compound; symmetry; case; theory; result; measured
Sc2Tc3Si4; P21/c; -; r2SCAN, harmonic; "lowest optical phonon at Γ (negative if imaginary) by r2SCAN -27 cm⁻¹; highest phonon at Γ without the LO shift by r2SCAN 451 cm⁻¹; lowest phonon among the waves that double the cell (negative if imaginary) by r2SCAN -66 cm⁻¹; most imaginary phonon (negative, or 0 if there is none) by r2SCAN -66 cm⁻¹; top of the phonon spectrum by r2SCAN 451 cm⁻¹"; -
TlGaSe2; No. 140; -; r2SCAN+rVV10, harmonic; "lowest optical phonon at Γ (negative if imaginary) by r2SCAN 19 cm⁻¹; highest phonon at Γ without the LO shift by r2SCAN 276 cm⁻¹; lowest phonon among the waves that double the cell (negative if imaginary) by r2SCAN 15 cm⁻¹; most imaginary phonon (negative, or 0 if there is none) by r2SCAN 0 cm⁻¹; top of the phonon spectrum by r2SCAN 276 cm⁻¹; mean phonon frequency by r2SCAN 121 cm⁻¹"; -
Ba2Pd3In5; No. 72; -; r2SCAN, harmonic; "lowest optical phonon at Γ (negative if imaginary) by r2SCAN 14 cm⁻¹; highest phonon at Γ without the LO shift by r2SCAN 170 cm⁻¹; lowest phonon among the waves that double the cell (negative if imaginary) by r2SCAN -16 cm⁻¹; most imaginary phonon (negative, or 0 if there is none) by r2SCAN -16 cm⁻¹; top of the phonon spectrum by r2SCAN 171 cm⁻¹"; -
Sc4GeTe3; No. 65; -; r2SCAN, harmonic; "lowest optical phonon at Γ (negative if imaginary) by r2SCAN 70 cm⁻¹; highest phonon at Γ without the LO shift by r2SCAN 234 cm⁻¹; lowest phonon among the waves that double the cell (negative if imaginary) by r2SCAN 50 cm⁻¹; most imaginary phonon (negative, or 0 if there is none) by r2SCAN 0 cm⁻¹; top of the phonon spectrum by r2SCAN 236 cm⁻¹; mean phonon frequency by r2SCAN 149 cm⁻¹"; -
θ-Ni2Si; P63/mmc; -; r2SCAN, harmonic; "lowest optical phonon at Γ (negative if imaginary) by r2SCAN 121 cm⁻¹; highest phonon at Γ without the LO shift by r2SCAN 409 cm⁻¹; lowest phonon among the waves that double the cell (negative if imaginary) by r2SCAN -71 cm⁻¹; most imaginary phonon (negative, or 0 if there is none) by r2SCAN -71 cm⁻¹; top of the phonon spectrum by r2SCAN 421 cm⁻¹"; -
TiGa3; No. 221; -; r2SCAN, harmonic; "lowest optical phonon at Γ (negative if imaginary) by r2SCAN 146 cm⁻¹; highest phonon at Γ without the LO shift by r2SCAN 250 cm⁻¹; lowest phonon among the waves that double the cell (negative if imaginary) by r2SCAN 82 cm⁻¹; most imaginary phonon (negative, or 0 if there is none) by r2SCAN 0 cm⁻¹; top of the phonon spectrum by r2SCAN 258 cm⁻¹; mean phonon frequency by r2SCAN 151 cm⁻¹"; -
double perovskite Sr2ZnWO6; No. 14; -; r2SCAN, harmonic; "lowest optical phonon at Γ (negative if imaginary) by r2SCAN 69 cm⁻¹; highest phonon at Γ without the LO shift by r2SCAN 840 cm⁻¹; lowest phonon among the waves that double the cell (negative if imaginary) by r2SCAN 53 cm⁻¹; most imaginary phonon (negative, or 0 if there is none) by r2SCAN 0 cm⁻¹; top of the phonon spectrum by r2SCAN 840 cm⁻¹; mean phonon frequency by r2SCAN 310 cm⁻¹"; highest zone-centre phonon 855 cm⁻¹ (powder, Raman)
Zn7Sn8BiAs16; No. 82; -; r2SCAN, harmonic; "lowest optical phonon at Γ (negative if imaginary) by r2SCAN 22 cm⁻¹; highest phonon at Γ without the LO shift by r2SCAN 229 cm⁻¹; lowest phonon among the waves that double the cell (negative if imaginary) by r2SCAN 4 cm⁻¹; top of the phonon spectrum by r2SCAN 233 cm⁻¹"; -
rhombohedral K2Sn2O3; No. 166; -; r2SCAN, harmonic; "lowest optical phonon at Γ (negative if imaginary) by r2SCAN -47 cm⁻¹; highest phonon at Γ without the LO shift by r2SCAN 720 cm⁻¹; lowest phonon among the waves that double the cell (negative if imaginary) by r2SCAN -48 cm⁻¹; most imaginary phonon (negative, or 0 if there is none) by r2SCAN -48 cm⁻¹; top of the phonon spectrum by r2SCAN 756 cm⁻¹"; -
ScMoO4; No. 12; -; r2SCAN, harmonic; "lowest optical phonon at Γ (negative if imaginary) by r2SCAN 38 cm⁻¹; highest phonon at Γ without the LO shift by r2SCAN 834 cm⁻¹; lowest phonon among the waves that double the cell (negative if imaginary) by r2SCAN 20 cm⁻¹; most imaginary phonon (negative, or 0 if there is none) by r2SCAN 0 cm⁻¹; top of the phonon spectrum by r2SCAN 877 cm⁻¹; mean phonon frequency by r2SCAN 380 cm⁻¹"; -
ZnSiAsP; No. 24; -; r2SCAN, harmonic; "lowest optical phonon at Γ (negative if imaginary) by r2SCAN 93 cm⁻¹; highest phonon at Γ without the LO shift by r2SCAN 464 cm⁻¹; lowest phonon among the waves that double the cell (negative if imaginary) by r2SCAN 72 cm⁻¹; most imaginary phonon (negative, or 0 if there is none) by r2SCAN 0 cm⁻¹; top of the phonon spectrum by r2SCAN 480 cm⁻¹; mean phonon frequency by r2SCAN 251 cm⁻¹"; -
BaYCuTe3; No. 63; -; r2SCAN+rVV10, harmonic; "lowest optical phonon at Γ (negative if imaginary) by r2SCAN 37 cm⁻¹; highest phonon at Γ without the LO shift by r2SCAN 177 cm⁻¹; lowest phonon among the waves that double the cell (negative if imaginary) by r2SCAN 14 cm⁻¹; most imaginary phonon (negative, or 0 if there is none) by r2SCAN 0 cm⁻¹; top of the phonon spectrum by r2SCAN 200 cm⁻¹; mean phonon frequency by r2SCAN 103 cm⁻¹"; -
Cs16IF15; No. 225; -; r2SCAN, harmonic; "lowest optical phonon at Γ (negative if imaginary) by r2SCAN -34 cm⁻¹; highest phonon at Γ without the LO shift by r2SCAN 211 cm⁻¹; lowest phonon among the waves that double the cell (negative if imaginary) by r2SCAN -36 cm⁻¹; most imaginary phonon (negative, or 0 if there is none) by r2SCAN -36 cm⁻¹; top of the phonon spectrum by r2SCAN 222 cm⁻¹"; -
A-site-ordered perovskite SrCu3Ru4O12; -; -; r2SCAN, harmonic; "lowest optical phonon at Γ (negative if imaginary) by r2SCAN 139 cm⁻¹; highest phonon at Γ without the LO shift by r2SCAN 590 cm⁻¹; lowest phonon among the waves that double the cell (negative if imaginary) by r2SCAN 101 cm⁻¹; most imaginary phonon (negative, or 0 if there is none) by r2SCAN 0 cm⁻¹; top of the phonon spectrum by r2SCAN 615 cm⁻¹; mean phonon frequency by r2SCAN 352 cm⁻¹"; -
Bi2SiO5; Cmc21; -; r2SCAN, harmonic; "lowest optical phonon at Γ (negative if imaginary) by r2SCAN 56 cm⁻¹; highest phonon at Γ without the LO shift by r2SCAN 1032 cm⁻¹; lowest phonon among the waves that double the cell (negative if imaginary) by r2SCAN 26 cm⁻¹; most imaginary phonon (negative, or 0 if there is none) by r2SCAN 0 cm⁻¹; top of the phonon spectrum by r2SCAN 1075 cm⁻¹; mean phonon frequency by r2SCAN 367 cm⁻¹"; -
Li7O2BrCl2; No. 139; -; r2SCAN, harmonic; "lowest optical phonon at Γ (negative if imaginary) by r2SCAN 86 cm⁻¹; highest phonon at Γ without the LO shift by r2SCAN 606 cm⁻¹; lowest phonon among the waves that double the cell (negative if imaginary) by r2SCAN 46 cm⁻¹; most imaginary phonon (negative, or 0 if there is none) by r2SCAN 0 cm⁻¹; top of the phonon spectrum by r2SCAN 624 cm⁻¹; mean phonon frequency by r2SCAN 285 cm⁻¹"; -
stannite Cu2CdSiTe4; -; -; r2SCAN+rVV10, harmonic; "lowest optical phonon at Γ (negative if imaginary) by r2SCAN 42 cm⁻¹; highest phonon at Γ without the LO shift by r2SCAN 356 cm⁻¹; lowest phonon among the waves that double the cell (negative if imaginary) by r2SCAN 36 cm⁻¹; most imaginary phonon (negative, or 0 if there is none) by r2SCAN 0 cm⁻¹; top of the phonon spectrum by r2SCAN 363 cm⁻¹; mean phonon frequency by r2SCAN 141 cm⁻¹"; -
hexagonal antiperovskite Ba3SbN; -; -; r2SCAN, harmonic; "lowest optical phonon at Γ (negative if imaginary) by r2SCAN 30 cm⁻¹; highest phonon at Γ without the LO shift by r2SCAN 447 cm⁻¹; lowest phonon among the waves that double the cell (negative if imaginary) by r2SCAN 6 cm⁻¹; most imaginary phonon (negative, or 0 if there is none) by r2SCAN 0 cm⁻¹; top of the phonon spectrum by r2SCAN 447 cm⁻¹; mean phonon frequency by r2SCAN 122 cm⁻¹"; -
PmAu5; No. 216; -; r2SCAN, harmonic; "lowest optical phonon at Γ (negative if imaginary) by r2SCAN 24 cm⁻¹; highest phonon at Γ without the LO shift by r2SCAN 218 cm⁻¹; lowest phonon among the waves that double the cell (negative if imaginary) by r2SCAN 18 cm⁻¹; most imaginary phonon (negative, or 0 if there is none) by r2SCAN 0 cm⁻¹; top of the phonon spectrum by r2SCAN 218 cm⁻¹; mean phonon frequency by r2SCAN 82 cm⁻¹"; -
Zn2Al2S5; No. 5; -; r2SCAN, harmonic; "lowest optical phonon at Γ (negative if imaginary) by r2SCAN 72 cm⁻¹; highest phonon at Γ without the LO shift by r2SCAN 481 cm⁻¹; top of the phonon spectrum by r2SCAN 505 cm⁻¹; mean phonon frequency by r2SCAN 255 cm⁻¹; ratio of the lowest phonon gap's upper edge to its lower (1 if there is no gap) by r2SCAN 1.12; zero-point energy by r2SCAN 47.5 meV per atom"; -
TaTe4; No. 130; -; r2SCAN+rVV10, harmonic; "lowest optical phonon at Γ (negative if imaginary) by r2SCAN 23 cm⁻¹; highest phonon at Γ without the LO shift by r2SCAN 185 cm⁻¹; lowest phonon among the waves that double the cell (negative if imaginary) by r2SCAN 12 cm⁻¹; most imaginary phonon (negative, or 0 if there is none) by r2SCAN 0 cm⁻¹; top of the phonon spectrum by r2SCAN 187 cm⁻¹; mean phonon frequency by r2SCAN 116 cm⁻¹"; -
chalcopyrite CaGeN2; -; -; r2SCAN, harmonic; "lowest optical phonon at Γ (negative if imaginary) by r2SCAN 145 cm⁻¹; highest phonon at Γ without the LO shift by r2SCAN 785 cm⁻¹; lowest phonon among the waves that double the cell (negative if imaginary) by r2SCAN -39 cm⁻¹; most imaginary phonon (negative, or 0 if there is none) by r2SCAN -39 cm⁻¹; top of the phonon spectrum by r2SCAN 822 cm⁻¹"; -
Ca7PbPd8Te8O48; No. 147; element: Pb; r2SCAN, harmonic; "lowest optical phonon at Γ (negative if imaginary) by r2SCAN 61 cm⁻¹; highest phonon at Γ without the LO shift by r2SCAN 689 cm⁻¹; lowest phonon among the waves that double the cell (negative if imaginary) by r2SCAN 45 cm⁻¹; most imaginary phonon (negative, or 0 if there is none) by r2SCAN 0 cm⁻¹; top of the phonon spectrum by r2SCAN 691 cm⁻¹; mean phonon frequency by r2SCAN 390 cm⁻¹"; -
BaMg11Al; No. 12; -; r2SCAN, harmonic; "lowest optical phonon at Γ (negative if imaginary) by r2SCAN 91 cm⁻¹; highest phonon at Γ without the LO shift by r2SCAN 326 cm⁻¹; lowest phonon among the waves that double the cell (negative if imaginary) by r2SCAN 52 cm⁻¹; most imaginary phonon (negative, or 0 if there is none) by r2SCAN 0 cm⁻¹; top of the phonon spectrum by r2SCAN 332 cm⁻¹; mean phonon frequency by r2SCAN 171 cm⁻¹"; -
Li2Ta4O11; No. 167; -; r2SCAN+rVV10, harmonic; "lowest optical phonon at Γ (negative if imaginary) by r2SCAN 60 cm⁻¹; highest phonon at Γ without the LO shift by r2SCAN 904 cm⁻¹; lowest phonon among the waves that double the cell (negative if imaginary) by r2SCAN 43 cm⁻¹; most imaginary phonon (negative, or 0 if there is none) by r2SCAN 0 cm⁻¹; top of the phonon spectrum by r2SCAN 923 cm⁻¹; mean phonon frequency by r2SCAN 374 cm⁻¹"; -
Ca8Pt7CF48; No. 148; -; r2SCAN, harmonic; "lowest optical phonon at Γ (negative if imaginary) by r2SCAN 30 cm⁻¹; highest phonon at Γ without the LO shift by r2SCAN 718 cm⁻¹; lowest phonon among the waves that double the cell (negative if imaginary) by r2SCAN 21 cm⁻¹; most imaginary phonon (negative, or 0 if there is none) by r2SCAN 0 cm⁻¹; top of the phonon spectrum by r2SCAN 729 cm⁻¹; mean phonon frequency by r2SCAN 296 cm⁻¹"; -
TaNi2Se2; No. 62; -; r2SCAN+rVV10, harmonic; "lowest optical phonon at Γ (negative if imaginary) by r2SCAN 17 cm⁻¹; highest phonon at Γ without the LO shift by r2SCAN 313 cm⁻¹; lowest phonon among the waves that double the cell (negative if imaginary) by r2SCAN 12 cm⁻¹; most imaginary phonon (negative, or 0 if there is none) by r2SCAN 0 cm⁻¹; top of the phonon spectrum by r2SCAN 313 cm⁻¹; mean phonon frequency by r2SCAN 172 cm⁻¹"; -
Hf20Ag3BeSn12; No. 162; -; r2SCAN, harmonic; "lowest optical phonon at Γ (negative if imaginary) by r2SCAN 23 cm⁻¹; highest phonon at Γ without the LO shift by r2SCAN 516 cm⁻¹; lowest phonon among the waves that double the cell (negative if imaginary) by r2SCAN -14 cm⁻¹; most imaginary phonon (negative, or 0 if there is none) by r2SCAN -14 cm⁻¹; top of the phonon spectrum by r2SCAN 516 cm⁻¹"; -
ZrPd2; No. 139; -; r2SCAN, harmonic; "lowest optical phonon at Γ (negative if imaginary) by r2SCAN 127 cm⁻¹; highest phonon at Γ without the LO shift by r2SCAN 179 cm⁻¹; lowest phonon among the waves that double the cell (negative if imaginary) by r2SCAN 20 cm⁻¹; most imaginary phonon (negative, or 0 if there is none) by r2SCAN 0 cm⁻¹; top of the phonon spectrum by r2SCAN 226 cm⁻¹; mean phonon frequency by r2SCAN 128 cm⁻¹"; -
NaReO4; No. 88; -; r2SCAN+rVV10, harmonic; "lowest optical phonon at Γ (negative if imaginary) by r2SCAN 83 cm⁻¹; highest phonon at Γ without the LO shift by r2SCAN 992 cm⁻¹; lowest phonon among the waves that double the cell (negative if imaginary) by r2SCAN 43 cm⁻¹; most imaginary phonon (negative, or 0 if there is none) by r2SCAN 0 cm⁻¹; top of the phonon spectrum by r2SCAN 993 cm⁻¹; mean phonon frequency by r2SCAN 374 cm⁻¹"; -
Mg2CdSeS2; No. 36; -; r2SCAN+rVV10, harmonic; "lowest optical phonon at Γ (negative if imaginary) by r2SCAN 51 cm⁻¹; highest phonon at Γ without the LO shift by r2SCAN 351 cm⁻¹; lowest phonon among the waves that double the cell (negative if imaginary) by r2SCAN 40 cm⁻¹; most imaginary phonon (negative, or 0 if there is none) by r2SCAN 0 cm⁻¹; top of the phonon spectrum by r2SCAN 402 cm⁻¹; mean phonon frequency by r2SCAN 207 cm⁻¹"; -
Ca3Al2O6; No. 148; -; r2SCAN, harmonic; "lowest optical phonon at Γ (negative if imaginary) by r2SCAN -129 cm⁻¹; highest phonon at Γ without the LO shift by r2SCAN 910 cm⁻¹; lowest phonon among the waves that double the cell (negative if imaginary) by r2SCAN -149 cm⁻¹; most imaginary phonon (negative, or 0 if there is none) by r2SCAN -149 cm⁻¹; top of the phonon spectrum by r2SCAN 946 cm⁻¹"; -